Calculated properties

compound	symmetry	system	functional	remark	calculated energy gap [eV]	experiment
YNbO$_{4}$ (yttrium niobate)	No. 13	P2/c before relaxation	DFT (PBEsol)	-	3.38	YNbO4 (monoclinic fergusonite, C2/c): band gap 4.55 eV (powder, UV-vis diffuse reflectance)
arsenopyrite (iron arsenic sulfide)	-	under biaxial strain of -1.5% in the (001) plane	hybrid DFT (HSE06)	doubtful: the k-points may have missed a band edge, or a crossing of bands	1.54	unstrained FeAsS (P21/c): band gap 0.78 eV